Compound	Space group	System	Theory	Result	experiment
orthorhombic ordered RhSi0.5Ge0.5(010) surface	Pmc2_1	6.4 Å film	GGA-PBEsol	work function 4.5 eV	-
chalcopyrite CuGaTe2	I-42d	(110) surface, 8.6 Å film	GGA-PBE	mean distance to the nearest neighbour 2.572 Å; distance between the film's outermost nuclei 7.070 Å; shortest distance between two atoms 2.511 Å	-
orthorhombic WNb2VO8	Pmmm	-	GGA-PBE	net moment 0.2 μB/atom	-
Ga2TeSe	P3m1	sheet, 1 layer	LDA	calculated smallest direct gap 1.109 eV	GaTe0.5Se0.5 (alloy, monoclinic, C2/m): band gap 1.8 eV (nanostructure, photoluminescence)